Calculated properties

AgAuReCl6 (R3, #146) by rev-vdW-DF2 -> largest spin moment on one atom 2.215 μB
Sr14Fe3As12 (R3, #146) by DFT (PBE) -> largest spin moment on one atom 3.120 μB
RbNi2F5 (Imma, #74) by DFT (r2SCAN) -> largest spin moment on one atom 1.780 μB
GdAlO3 (R-3c, #167) by DFT (PBEsol) -> largest spin moment on one atom 6.787 μB [experiment: GdAlO3 (Pnma): ordered moment 6.1 μB (for Gd, below 0.83 of the Néel temperature, neutron diffraction)]
Sr2YRuO6 (R-3, #148) by AM05 -> largest spin moment on one atom 1.849 μB [experiment: Sr2YRuO6 (P21/c): ordered moment 1.96 μB (powder, for Ru, neutron diffraction)]
Lu2FeGa8 (P4/mmm, #123) by DFT (PBE) -> largest spin moment on one atom 0.940 μB
CrMnP2O8 (P21/m, #11) by PBE+U -> largest spin moment on one atom 3.910 μB
La2Mn3Ge2Si4 (Cmcm, #63) by DFT (PBE) -> largest spin moment on one atom 2.390 μB
AgCr2ReO8 (I-4, #82) by DFT (r2SCAN) -> largest spin moment on one atom 3.660 μB
α-FeSO4 (Cmcm), -1.2% uniaxial strain along [100] by HSE03 -> largest spin moment on one atom 3.722 μB [experiment: unstrained FeSO4 (orthorhombic, Cmcm): ordered moment 4.1 μB (for Fe, 4.2 K)]
O3-KCrS2, (0001) in-plane biaxial strain of -3.6% by TASK -> largest spin moment on one atom 3.046 μB [experiment: unstrained KCrS2 (R-3m): ordered moment 3.04 μB (powder, for Cr, neutron diffraction)]
TiMo2ReS8 (P3m1, #156), lattice parameters set to ZrMo2ReS8 values by PBE+D3(BJ) -> largest spin moment on one atom 0.351 μB
Ba5Nb4MnO15 (R-3m) by PBE+U -> largest spin moment on one atom 4.580 μB
Ba4Cr3SnO12 (C2/m) by PBE+U -> largest spin moment on one atom 2.150 μB
RbYCr2O6 (P4/mmm, #123) by HSEsol -> largest spin moment on one atom 1.802 μB
Cu6FeO4 (P42/nmc, #137) by DFT (r2SCAN) -> largest spin moment on one atom 3.580 μB
CsLi2FeO3 (Pmmn) by PBE+U -> largest spin moment on one atom 4.140 μB
EuCaGe (Pnma) by PBE+U -> largest spin moment on one atom 6.760 μB
BaSrFeBiO6 (F-43m), -0.5% uniaxial strain along [110] by DFT (PBEsol) (remark: not the ground state) -> largest spin moment on one atom 2.281 μB, energy relative to the unstrained cell -0.386 meV/atom, uniaxial stress, positive in tension 0.625 GPa
CrAsSe4, two-dimensional structure, ε_biax = +1.5% in plane by HSEsol (remark: doubtful: the k-mesh, or the interpolation on it, may be too coarse) -> largest spin moment on one atom 2.981 μB
YGdO3 (P3m1) by DFT (PBEsol) -> largest spin moment on one atom 6.774 μB
Na2TiCr2O7 (Fmmm) by DFT (r2SCAN) -> largest spin moment on one atom 2.270 μB
NaSrMn2F7 (Imma, #74) by DFT (r2SCAN) -> largest spin moment on one atom 4.620 μB
W2MnGa12 (Cm, #8) by DFT (PBE) -> largest spin moment on one atom 0.000 μB
Cs3Mn2NiF9 (R-3m, #166) by DFT (r2SCAN) -> largest spin moment on one atom 4.600 μB
KNaNiF4 (I4mm), -1% uniaxial strain along [110] by DFT (PBEsol) -> largest spin moment on one atom 1.706 μB, energy relative to the unstrained cell 0.357 meV/atom, uniaxial stress, positive in tension -0.580 GPa
Ba2Co2O5 (Ima2) by DFT (r2SCAN) -> largest spin moment on one atom 2.580 μB
Sr3CrO4F (I4/mcm) by DFT (r2SCAN) -> largest spin moment on one atom 2.710 μB
AgCrS2 (R3m, #160), (0001) in-plane biaxial strain of +2% by PBE+U -> largest spin moment on one atom 3.325 μB, energy relative to the unstrained cell 5.038 meV/atom, mean in-plane stress, positive in tension 2.136 GPa [experiment: AgCrS2 (R3m): ordered moment 2.66 μB (for Cr, at 1.5 K, by neutron diffraction, on a powder)]
Y3Fe5Ge (Imma, #74) by DFT (PBE) -> largest spin moment on one atom 2.340 μB
Li2V3TeO8 (P63mc, #186) by PBE+U -> largest spin moment on one atom 1.620 μB
MnPS3 (C2/m, #12) by DFT (LDA) -> largest spin moment on one atom 3.988 μB [experiment: ordered moment 4.43 μB (monoclinic layered, antiferromagnetic, for Mn, neutron powder diffraction)]